Crystal & Symmetry & System & Theory & Remark & Result & observed \\
\hline
molybdenum & Im-3m & [110], [001] shear strain component = +2.25% & PBEsol & - & density of electronic states g(E) within roughly 0.2 eV on either side of the Fermi level 0.620 states/eV per atom; Fermi-surface average of v_F 8.059 10⁵ m/s; intraband plasma frequency ω_p (isotropic average) 8.871 eV; product of resistivity and electron mean free path, averaged over directions 5.819 10⁻¹⁶ Ω m²; strain-induced change in total energy 2.826 meV per atom; σ_shear 2.606 GPa & Mo (Im-3m): product of resistivity and mean free path 6.2 10⁻¹⁶ Ω m² (film, 295 K, by Fuchs' model, Fuchs-Sondheimer fit of resistivity against thickness); unstrained Mo (Im-3m): plasma energy 7.2 eV (295 K, Drude fit) \\
A15 V3Ir & Pm-3n & - & LDA (VWN) & - & density of electronic states g(E) within roughly 0.2 eV on either side of the Fermi level 0.693 states/eV per atom & - \\
Lu-Cd compound LuCd & Pm-3m & at the lattice parameters of LuZn & PBEsol & - & density of electronic states g(E) within roughly 0.2 eV on either side of the Fermi level 0.942 states/eV per atom; Fermi-surface average of v_F 3.607 10⁵ m/s & - \\
niobium titanium carbide Nb2TiC3 & P-3m1 & at the lattice parameters of Hf2TiC3 & PBEsol & - & density of electronic states g(E) within roughly 0.2 eV on either side of the Fermi level 0.354 states/eV per atom; intraband plasma frequency ω_p (isotropic average) 5.779 eV; bare in-plane plasma frequency ω_p,ab 5.708 eV; Drude plasma frequency for light polarized along c 5.920 eV; product of resistivity and electron mean free path, averaged over directions 9.714 10⁻¹⁶ Ω m²; bulk resistivity × MFP, basal plane 9.931 10⁻¹⁶ Ω m² & - \\
niobium vanadium boride NbVB & P3m1 & - & PBE & - & density of electronic states g(E) within roughly 0.2 eV on either side of the Fermi level 0.808 states/eV per atom; Fermi-surface average of v_F 3.091 10⁵ m/s & - \\
lanthanum silver antimonide LaAgSb2 & P4/nmm & under 2 GPa & PBEsol & doubtful & density of electronic states g(E) within roughly 0.2 eV on either side of the Fermi level 0.271 states/eV per atom & - \\
fluorite-type AuIn2 & - & - & RPBE & - & density of electronic states g(E) within roughly 0.2 eV on either side of the Fermi level 0.340 states/eV per atom; Fermi-surface average of v_F 11.68 10⁵ m/s & - \\
NbSiC2 & R3m & - & LAK & - & density of electronic states g(E) within roughly 0.2 eV on either side of the Fermi level 0.435 states/eV per atom; Fermi-surface average of v_F 3.419 10⁵ m/s & - \\
lutetium cadmium germanide LuCdGe & P63mc & - & PBE & - & density of electronic states g(E) within roughly 0.2 eV on either side of the Fermi level 0.341 states/eV per atom & - \\
Nb2CAs MAX phase & - & - & PBE+SOC & - & density of electronic states g(E) within roughly 0.2 eV on either side of the Fermi level 0.362 states/eV per atom & - \\
face-centered cubic elemental silver & - & [001], [110] shear strain component = +3% & r2SCAN & - & density of electronic states g(E) within roughly 0.2 eV on either side of the Fermi level 0.257 states/eV per atom; Fermi-surface average of v_F 14.68 10⁵ m/s; intraband plasma frequency ω_p (isotropic average) 9.311 eV; product of resistivity and electron mean free path, averaged over directions 8.569 10⁻¹⁶ Ω m²; σ_shear 0.782 GPa & unstrained Ag (Fm-3m): plasma energy 9.17 eV (Drude fit to measured dielectric function) \\
Lu-Zn-Sn compound LuZnSn & F-43m & at the lattice parameters of LuAuSn & PBEsol & - & density of electronic states g(E) within roughly 0.2 eV on either side of the Fermi level 0.593 states/eV per atom; Fermi-surface average of v_F 6.108 10⁵ m/s & - \\
Ru-Ag-Rh compound RuAgRh2 & P3m1 & at the lattice parameters of RuAgCu2 & PBE & - & density of electronic states g(E) within roughly 0.2 eV on either side of the Fermi level 1.329 states/eV per atom; Fermi-surface average of v_F 3.063 10⁵ m/s & - \\
Heusler TiRu2Al & - & - & PBEsol & - & density of electronic states g(E) within roughly 0.2 eV on either side of the Fermi level 0.879 states/eV per atom; Fermi-surface average of v_F 3.428 10⁵ m/s; intraband plasma frequency ω_p (isotropic average) 4.923 eV; product of resistivity and electron mean free path, averaged over directions 8.028 10⁻¹⁶ Ω m² & - \\
NiAs-type SnCu & - & (0001) biaxial strain, ε = -1.2% & PBE+D3(BJ)+SOC & - & density of electronic states g(E) within roughly 0.2 eV on either side of the Fermi level 0.313 states/eV per atom; Fermi-surface average of v_F 11.07 10⁵ m/s; strain-induced change in total energy 3.307 meV per atom; average in-plane stress (σ_xx + σ_yy)/2 (tensile > 0) -2.310 GPa & - \\
TaGa3 & I4/mmm & +1.2% biaxial strain in the (001) plane & PBEsol+SOC & - & density of electronic states g(E) within roughly 0.2 eV on either side of the Fermi level 0.206 states/eV per atom & - \\